[GW (G0W0 from PBE)] Ga3AlP3As (Cm), +3% biaxial strain in the (010) plane: calculated energy gap = 1.74 eV
[DFT (LDA)] CsPbFBr2 (P4/mmm), -0.75% uniaxial strain along [110]: V/N = 32.3 Å3/atom
[HSE06@PBE] Br2Cl3F3 (Cm), +2.25% biaxial strain in the (001) plane: calculated energy gap = 3.07 eV
[mBJ] anatase-type ZrO2 (I41/amd): calculated smallest direct gap = 5.129 eV; vs observed: ZrO2 (monoclinic, P21/c): smallest direct gap 5.3 eV (electron energy loss spectroscopy)
[WC] CdSeMoO6, isolated sheet, biaxial strain ε_∥ = +3%: hole effective mass m_h* harmonically averaged over directions = 2.018 m0, strain-induced change in total energy = 10.28 meV per atom, mean in-plane 2D stress (positive = tensile) = 3.403 N/m
[PBE+D3(BJ)] VSSe (No. 187), ferromagnetic: V/N = 17.8 Å3/atom
[DFT (PBEsol)] AgNa3O2 (R-3m): V/N = 19.6 Å3/atom; vs observed: AgNa3O2 (Ibam): volume 14.74 Å³/atom (diffraction)
[DFT (PBEsol)] Cd3SSeTe (No. 44): V/N = 28.9 Å3/atom
[DFT (r2SCAN)] Ti3VSi2Ge2 (No. 47), +0.8% biaxial strain parallel to (001): V/N = 14.9 Å3/atom
[DFT (PBE)] HfNbC2 (No. 123): electronic density of states near the Fermi level (within about 0.2 eV) = 0.296 states/eV per atom, average v_F = 7.130 10⁵ m/s
[WC] 2H-CuGaO2, -1% biaxial strain parallel to (0001) (remark: without LO-TO splitting): maximum zone-center phonon frequency (no LO-TO splitting) = 759 cm^-1; vs observed: unstrained CuGaO2 (rhombohedral delafossite, R-3m): highest zone-centre phonon 729 cm⁻¹ (Raman spectroscopy)
[WC] RuPd2Ni3Si3 (No. 38): electronic density of states near the Fermi level (within about 0.2 eV) = 0.470 states/eV per atom